Computed values

With DFT (r2SCAN), we obtain for PbCaTi2O6 (I-42m, no. 121) an atomic volume of 11.7 Å^3/atom.
Calculations on In2SeS (P21/m) with PBEsol+D3(BJ) yield an atomic volume of 22.6 Å^3/atom.
With DFT-PBEsol, we obtain for La2CoO4 (I4/mmm, no. 139) (+2% biaxial strain in the (001) plane) an atomic volume of 13.1 Å^3/atom. Measurements on unstrained La2CoO4 (Cmce) find a volume of 13.50 Å³/atom (diffraction).
With GFN1-xTB (tight binding), we obtain for Mo4SSe7 (P3m1, no. 156) (-0.8% biaxial strain in the (0001) plane) (remark: doubtful: it relaxed to a cell whose proportions differ from the given one's by over 8%) an atomic volume of 19.7 Å^3/atom.
With PET-MAD-S 1.6 (machine-learned potential), we obtain for Rb4PtPdC4 (P-3m1, no. 164) (-3% biaxial strain in the (0001) plane) an atomic volume of 24.5 Å^3/atom.
With DFT-PBE, we obtain for Zn2Ga2O5 (P6_3/mmc, no. 194) an atomic volume of 11.4 Å^3/atom.
With DFT (r2SCAN), we obtain for Nb (Im-3m) (+2% biaxial strain in the (001) plane) an atomic volume of 18.3 Å^3/atom. In the lab, unstrained Nb (Im-3m) shows a volume of 18.56 Å³/atom (diffraction).
Calculations on InGa4N5 (I-4m2) with PBE+D3 yield an atomic volume of 12.5 Å^3/atom.